{"formula": "cubic PdTe (palladium monotelluride)", "sg": "F-43m", "xc": "r2SCAN", "volume [Å³ per atom]": 26.9, "experiment": "PdTe (P63/mmc): volume 21.17 Å³/atom (diffraction)"}
{"formula": "AlO", "sg": "Imm2", "xc": "PET-OMAD-S+D3(BJ) (machine-learned potential)", "volume [Å³ per atom]": 14.4}
{"formula": "tetragonal Ca6SnSiO2", "sg": "P4/mmm", "case": "(110) in-plane biaxial strain of +2.4%", "xc": "PBEsol+D3", "volume [Å³ per atom]": 21.4}
{"formula": "C16H11N3", "sg": "P-1", "case": "at 2 GPa", "xc": "HSE06+D3", "volume [Å³ per atom]": 8.7, "experiment": "C16H11N3 (P-1) at ambient pressure: volume 9.89 Å³/atom (293 K, diffraction)"}
{"formula": "hexagonal MnGa2Al6", "sg": "P-62m", "xc": "WC", "volume [Å³ per atom]": 15.7}
{"formula": "C6H4BCl3N2Se", "sg": "C2/m", "case": "at 3 GPa", "xc": "rVV10", "volume [Å³ per atom]": 12.3, "experiment": "C6H4BCl3N2Se (C2/m) at ambient pressure: volume 14.43 Å³/atom (296 K, diffraction)"}
{"formula": "MgPb4S5", "sg": "R-3m", "xc": "vdW-DF-cx", "volume [Å³ per atom]": 24.8}
{"formula": "MgTe", "sg": "F-43m", "xc": "LDA", "volume [Å³ per atom]": 32.5, "experiment": "MgTe (P63mc): volume 32.42 Å³/atom (diffraction)"}
{"formula": "triclinic YAl2Hf3C5N", "sg": "P1", "xc": "PBEsol", "volume [Å³ per atom]": 12.3}
{"formula": "monoclinic ZrW2NbC4", "sg": "C2/m", "case": "(001) in-plane biaxial strain of +0.8%", "xc": "PBEsol", "volume [Å³ per atom]": 11.1}
{"formula": "rhombohedral AgZnIn2", "sg": "R-3m", "xc": "PBEsol", "volume [Å³ per atom]": 20.0}
{"formula": "trigonal Zr3NbAl2C2", "sg": "P3m1", "case": "(0001) in-plane biaxial strain of +1%", "xc": "PET-OMat-S (machine-learned potential)", "volume [Å³ per atom]": 16.9}
{"formula": "orthorhombic CO2 (carbon dioxide)", "sg": "Pbcn", "xc": "r2SCAN+D4", "volume [Å³ per atom]": 14.3, "experiment": "CO2 (Pa-3): volume 14.82 Å³/atom (150 K, diffraction)"}
{"formula": "monoclinic YLuGe2O7", "sg": "C2", "xc": "r2SCAN", "volume [Å³ per atom]": 13.9}
{"formula": "tetragonal Sc3Au5", "sg": "P4/mmm", "xc": "r2SCAN", "volume [Å³ per atom]": 18.7}
{"formula": "rhombohedral La2Zn17", "sg": "R-3m", "xc": "PBEsol", "volume [Å³ per atom]": 16.0, "experiment": "volume 16.89 Å³/atom (diffraction)"}
{"formula": "orthorhombic Mg2CdZnTe4", "sg": "Pmm2", "xc": "r2SCAN", "volume [Å³ per atom]": 32.7}
{"formula": "orthorhombic La4Ir3Zn", "sg": "Pmm2", "case": "+3% [100] uniaxial strain", "xc": "PBEsol", "volume [Å³ per atom]": 23.9}
{"formula": "tetragonal CuZrP2", "sg": "P4/nmm", "xc": "r2SCAN", "volume [Å³ per atom]": 15.1}
{"formula": "TiTa2NiAl8", "sg": "Fmmm", "case": "Fmmm order with 80% unlike pairs", "xc": "PBEsol", "volume [Å³ per atom]": 15.2}
{"formula": "Li2Sn3GeTe6", "sg": "C2/m", "xc": "PET-OMAD-S (machine-learned potential)", "volume [Å³ per atom]": 26.8}
{"formula": "Ni2GeO4", "sg": "Fd-3m", "case": "+3% uniaxial strain along [110]", "xc": "MACE-MPA-0 (machine-learned potential)", "volume [Å³ per atom]": 10.5}
{"formula": "cubic NbCo4Pt", "sg": "F-43m", "xc": "PET-OMat-S (machine-learned potential)", "volume [Å³ per atom]": 12.6}
{"formula": "Sb2Si3S9", "sg": "P63/m", "case": "+2% biaxial strain in the (0001) plane", "xc": "r2SCAN+D3(BJ)", "volume [Å³ per atom]": 26.1}